Calculated properties

trigonal TiVB2P (No. 156)
functional: r²SCAN
magnetic moment: 0.00 μB/atom

monoclinic NaAsSe2 (No. 13)
functional: r²SCAN
average volume per atom: 24.5 Å³ per atom
expt.: NaAsSe2 (Pc): volume 25.47 Å³/atom (100 K, diffraction)

GaGeTe (R-3m)
functional: r2SCAN+rVV10
average volume per atom: 27.8 Å³ per atom

tetragonal AcPdGe2Si (No. 107)
functional: r²SCAN
phonon-limited resistivity at room temperature along the most conductive direction (r2SCAN): 12.04 micro-ohm cm
maximum-to-minimum directional resistivity ratio from the r²SCAN functional: 3.28
Ziman resistivity ρ_e-ph at T = 77 K (r²SCAN): 2.46 micro-ohm cm
phonon-limited temperature coefficient of resistivity α (r2SCAN, 300 K): 0.365 % per K
Drude relaxation time at room temperature (r2SCAN): 12.1 fs
unscreened plasma frequency ω_p from the r²SCAN functional: 5.07 eV

tetragonal CaIr2Ge2 (No. 139)
functional: r²SCAN
phonon-limited resistivity at room temperature along the most conductive direction (r2SCAN): 10.76 micro-ohm cm
maximum-to-minimum directional resistivity ratio from the r²SCAN functional: 1.84
Ziman resistivity ρ_e-ph at T = 77 K (r²SCAN): 2.59 micro-ohm cm
phonon-limited temperature coefficient of resistivity α (r2SCAN, 300 K): 0.359 % per K
Drude relaxation time at room temperature (r2SCAN): 16.8 fs
unscreened plasma frequency ω_p from the r²SCAN functional: 4.34 eV

orthorhombic MgHgCl3 (No. 71)
functional: HSE
computed minimum direct band gap: 2.42 eV

Cs2SnH2Cl4 (C2/m), element: Sn
functional: r2SCAN, calibrated
isomer shift δ(¹¹⁹Sn): 1.38 mm/s

TiTa2NbB4 (Pmm2)
functional: r²SCAN
computed bandgap energy: 0.00 eV

CrVO4-type GaPO4 (No. 63)
functional: r2SCAN+D4
average volume per atom: 10.2 Å³ per atom
expt.: GaPO4 (P3121): volume 12.74 Å³/atom (293 K, diffraction)

Si10O19 (P1)
functional: r²SCAN
remark: or more
effective electron mass m_n* in the direction of largest mass: 50 m_e
largest principal effective mass of holes: 50 m_e

orthorhombic BaSr2PbSe4 (No. 47)
functional: r2SCAN+rVV10
D_calc: 5.50 g/cm3
ΔE vs. competing phases: 21 meV/atom
crystal binding energy relative to isolated atoms: 4.44 eV/atom

tetragonal LuAg2Si2 (No. 139)
functional: r²SCAN
average volume per atom: 17.9 Å³ per atom

Ca2InTa3O10 (P4/mmm)
functional: r²SCAN
magnetic moment: 0.00 μB/atom

orthorhombic Na2AgSb (No. 63)
functional: r2SCAN+rVV10
D_calc: 4.46 g/cm3
ΔE vs. competing phases: -30 meV/atom
crystal binding energy relative to isolated atoms: 2.48 eV/atom

Ni3Pb2Se2 shandite
functional: r2SCAN+rVV10
D_calc: 9.60 g/cm3
ΔE vs. competing phases: 105 meV/atom
crystal binding energy relative to isolated atoms: 4.04 eV/atom
density of states at the Fermi energy: 0.50 per eV per atom

Al2Te5 (C2/m)
functional: optB86b-vdW
magnetic moment: 0.00 μB/atom

cubic KInH3 (No. 221)
functional: GGA-PBEsol
magnetic moment: 0.00 μB/atom

cubic Cu3AuTiSe4 (No. 215)
functional: r2SCAN+rVV10
average volume per atom: 20.7 Å³ per atom

rhombohedral Tl2PbMo2O8 (No. 166)
functional: r²SCAN
high-frequency dielectric constant ε_∞: 4.45

trigonal LaThN2Br (No. 156), temperature: 300
functional: Boltzmann equation in r2SCAN+rVV10
BTE-calculated mean phonon thermal conductivity κ_ph at room temperature using the r²SCAN functional: 8.78 W/(m·K)

orthorhombic SbF3 (No. 40)
functional: a switching path (energies and Berry phases in r2SCAN)
intrinsic coercive electric field E_c: 21.1 MV/cm

trigonal Al(SeO3)F (No. 143)
functional: r²SCAN
enthalpy of formation: -2.12 eV/atom

rhombohedral BiRhO3 (No. 161)
functional: r²SCAN
magnetic moment: 0.00 μB/atom

InTaF6 (R-3)
functional: r2SCAN+rVV10
enthalpy of formation: -3.14 eV/atom

trigonal YZn4Al4P8 (No. 164)
functional: a learned potential, Reuss's bound at 300 K, on a structure that the potential relaxed and DFT didn't
Reuss bulk modulus at room temperature from a machine-learning interatomic potential: 82.7 GPa

KPd2Si2 (I4/mmm)
functional: PBEsol, quasi-harmonic to first order
PBEsol coefficient of linear thermal expansion (CLTE) at room temperature, averaged over the three axes: 18.9 ×10⁻⁶ K⁻¹
average Grüneisen parameter at room temperature (PBEsol): 1.80
PBEsol thermal pressure coefficient at room temperature: 3.80 MPa/K

rhombohedral Ga2S3 (No. 166)
functional: r2SCAN+rVV10
enthalpy of formation: -0.67 eV/atom
expt.: Ga2S3 (Cc): formation enthalpy -516.3 kJ/mol (298 K)

γ-GeSe (No. 186)
functional: r2SCAN+D4
D_calc: 5.26 g/cm3
ΔE vs. competing phases: -9 meV/atom
expt.: GeSe (orthorhombic, Pnma): density 5.52 g/cm³

TaO2I (Cmcm)
functional: r2SCAN, of the electrons alone
optical refractive index: 2.483
optical birefringence: 0.203

rhombohedral MgHgO2 (No. 166)
functional: r2SCAN+rVV10
computed minimum direct band gap: 2.80 eV

hexagonal YCo4B (No. 191)
functional: GGA-PBE
D_calc: 7.52 g/cm3
ΔE vs. competing phases: 11 meV/atom
crystal binding energy relative to isolated atoms: 5.39 eV/atom
density of states at the Fermi energy: 1.29 per eV per atom

hexagonal Ac3Al2S7 (No. 173)
functional: r²SCAN
R(58.4 nm) from TDDFT: 7.9 %
R(30.4 nm) from TDDFT: 0.38 %
1/α at 58.4 nm (TDDFT): 10.5 nm
1/α at 30.4 nm (TDDFT): 134.1 nm
absorption length ratio L_abs(30.4 nm)/L_abs(58.4 nm): 12.7